Simulation summary

Within PET-OMat-S (machine-learned potential), trigonal TiVMoN3 (space group #156) (at a pressure of 6 GPa) is found to have a mean atomic volume of 9.3 Å³ per atom.
Experimentally, BaS (Fm-3m) has a highest zone-centre phonon of 150 cm⁻¹ (infrared reflection TO mode). rock-salt BaS (space group #225) was studied in DFT-PBEsol (remark: without LO-TO splitting), where its highest Γ-point phonon frequency equals 147 1/cm.
Within DFT (LDA), trigonal Ga2NP (space group #164) (lattice fixed to that of Al2NP) is found to have a density of states within about 0.2 eV of the Fermi energy of 0.275 states/eV per atom and a Fermi velocity averaged over the Fermi surface of 10.73 10⁵ m/s.
Within DFT-PBE, low quartz (SiO2) (+2.4% isotropic strain within the (10-10) plane) (remark: doubtful) is found to have a lattice strain Δd/d_0 of the (10-10) planes of -0.200 %.
Measurements on InS (Pnnm) at ambient pressure find a density of 5.18 g/cm³. InS (space group P63/mmc) (at 2 GPa) was studied in PBE+D3(BJ), where its a-axis lattice constant equals 3.825 angstrom, its c-axis lattice parameter equals 15.73 angstrom, its crystal density equals 4.892 g/cm³, its mean nearest-neighbor separation equals 2.513 angstrom and its average distance from the S site to its 3 nearest neighbors equals 2.513 angstrom.
rhombohedral Mn2Co4TlGa (space group #166) was studied in DFT-PBEsol, where its calculated band gap E_g equals 0.00 eV.
Within Tersoff (force field), rhombohedral ordered Si0.5Ge0.5 (space group #160) ((0001) plane strained biaxially by +2.4%, remaining dimensions unchanged) is found to have an E(ε) − E(0) of 15.82 meV atom⁻¹ and a mean biaxial stress (tension positive) of 4.718 GPa.
TiCrC2 (space group P4/mmm) (on the lattice of TiNbC2) was studied in DFT-PBEsol, where its net spin moment equals 0.41 Bohr magnetons per atom.